Simulation summary

| formula | space group | system | theory | remark | result | experiment |
|---|---|---|---|---|---|---|
| Sc3Ge6SbTe12 | P-1, #2 | - | DFT-r2SCAN | - | volumetric mass density 5.64 g/cm^3; energy above the lowest-energy combination of other phases 60 meV atom⁻¹; energy of cohesion 3.45 eV/atom | - |
| fcc Hg | Fm-3m, #225 | (100) slab | DFT-r2SCAN | - | specific surface energy 0.18 J/m² | - |
| Li2PaI6 | Pnma, #62 | - | r²SCAN+rVV10 | - | volume 36.5 Å^3/atom | - |
| ZnV2O6 | Cmce, #64 | - | DFT-r2SCAN | - | formation energy -2.32 eV/atom | - |
| defect chalcopyrite CdIn2Te4 | I-4 | interstitial Cu | r²SCAN+rVV10 | - | relaxation volume of one Cu interstitial 19.7 Å^3; total magnetic moment of the cell with one extra Cu atom relative to the pristine cell 0.00 μ_B | - |
| CaScSe2 | R-3m, #166 | - | DFT-PBEsol | - | volume 22.0 Å^3/atom | - |
| KGdO2 | R-3m, #166 | - | DFT-HSE06 | - | calculated minimum direct energy gap 5.41 eV; calculated band gap including spin-orbit coupling 5.34 eV | - |
| ReAu5Bi3Sb9 | P-3 | (10-10) surface | DFT-r2SCAN | - | specific surface energy 0.58 J/m² | - |
| HfW2N4 | Pnnm | (211) surface | DFT-r2SCAN | - | electron work function 4.16 eV | - |
| LiCrSiO4 | P4122 | - | r²SCAN+U | - | shear elastic modulus 120 GPa; Young's modulus (Y) 295 GPa | - |
| NbV2O6 | P42/mnm, #136 | - | DFT-r2SCAN | - | volume 10.5 Å^3/atom | - |
| BaZrN2 | P4/nmm, #129 | - | HSEsol | - | calculated band-gap energy 1.99 eV | band gap 1.97 eV (polycrystal, optical absorption edge) |
| Sn3Ta7O20 | C2/c, #15 | - | DFT-r2SCAN | - | volume 13.1 Å^3/atom | - |
| Tl2CoTeO7 | Imma | - | r²SCAN+U | the crystal is unstable | energy cost of O2 loss 1.41 eV per molecule | - |
| Ni9Cu3Ge4P2 | P-62m, #189 | (10-12) slab, non-spin-polarized | DFT-r2SCAN | - | specific surface energy 1.09 J/m² | - |
| Rh5Ge3 | Pbam, #55 | (100) slab | DFT-r2SCAN | - | specific surface energy 1.58 J/m² | - |
| ilmenite-type ZnSiO3 | R-3 | Zn vacancy | the study of a defect (r²SCAN, against HSE06's band edges, with one trapped carrier's self-interaction removed) | - | defect formation enthalpy at mid-gap E_F under the growth conditions most favourable to the defect 0.73 eV | - |
| Na2Zn5S6 | P-4m2, #115 | - | DFT-HSE06 | - | calculated minimum direct energy gap 3.16 eV | - |
| PbMnTeO6 | P312, #149 | - | r²SCAN+U | - | net spin moment 0.00 Bohr magnetons per atom | - |
| InTaSe3 | Pnma, #62 | - | DFT-r2SCAN | - | net spin moment 0.00 Bohr magnetons per atom | - |
| Mg2VO3 | Immm | (001) surface | DFT-r2SCAN | - | IP 1.95 eV | - |
| TiNb2S6 | P-3m1 | - | r²SCAN+rVV10 | - | bulk modulus 48 GPa | - |
| Lu4Ni3Si3I | P-6m2, #187 | - | DFT-r2SCAN | - | bulk modulus 81 GPa | - |
| RbSbF6 | R-3, #148 | - | DFT-r2SCAN | - | volume 16.1 Å^3/atom | - |